Computed values

NiO [P42/mmc], on the lattice of PdO; revPBE; density of states within about 0.2 eV of the Fermi level 0.676 states/eV per atom; mean Fermi velocity 1.959 10⁵ m/s; spin polarisation near the Fermi level -10.66 %; largest spin moment on one atom 0.344 μB; vs observed: unstrained NiO (Fm-3m): ordered moment = 2.2 μB (for Ni, 300 K, magnetic X-ray scattering)